Simulation summary

PET-MAD-S 1.6 (machine-learned potential) predicts that FrAu3S2 [P-3m1] (remark: without LO-TO splitting) has a highest-frequency Γ mode without LO–TO splitting of 331 cm^-1.
PBEsol on HSE06 bands+SOC predicts that MgZnSeTe [R3m] (-0.8% biaxial strain in the (0001) plane) has a directionally averaged electron mobility at 300 K of 575.7 cm2/V·s, a mean electron mobility in the plane of strain at 300 K of 570.9 cm2/V·s, an electron mobility perpendicular to the strained plane at 300 K of 585.2 cm2/V·s, a 300 K hole mobility μp, avg. over crystal directions of 112.7 cm2/V·s, an average hole mobility in the strained plane at 300 K of 163.2 cm2/V·s and an out-of-plane hole mobility at 300 K (normal to the strain plane) of 11.78 cm2/V·s.
r2SCAN gives BiSbO3 [#33] a low-frequency dielectric constant of 29.3.
vdW-DF3-opt1 predicts that L21 HfNi2Al has a mean atomic volume of 13.8 Å³/atom.
PBEsol gives Ba2GaSbO6 [#225] a heat of formation of -2.27 eV per atom.
r2SCAN+D3(BJ) gives Zn4S2SeTe [#6] (uniaxial [100] strain of +1.6%) a mean electronic dielectric constant ε∞ of 6.270 and a direction-averaged n(0) of 2.504.
MACE-MPA-0 (machine-learned potential) predicts that LaZnGe2Si [#107] (remark: without LO-TO splitting) has a highest-frequency Γ mode without LO–TO splitting of 304 cm^-1.
PBEsol gives Pd [Fm-3m] an electron-phonon coupling constant λ of 0.327 and an electron mean free path at 300 K of 7.671 nm.
r2SCAN gives Sn2STe [#166] a calculated density of 5.853 g/cm3, an avg. NN distance rNN of 3.018 angstrom, a lattice parameter a of 4.314 angstrom, a unit cell dimension c of 41.94 angstrom and an average distance from the Sn site to its 6 nearest neighbors of 3.046 angstrom.
MS-PBEl predicts that SrGe3Si [#107] has a mean atomic volume of 22.2 Å³/atom.
PBEsol+D3(BJ) gives Zn3S2Te [P63mc] an orientationally averaged effective hole mass (harmonic average) of 0.288 m_e.
r2SCAN predicts that Sn3PO4F3 [#146] (remark: without LO-TO splitting) has a highest-frequency Γ mode without LO–TO splitting of 1046 cm^-1. Experimentally, it has a highest zone-centre phonon of 1058 cm⁻¹ (powder, FTIR absorption in KBr).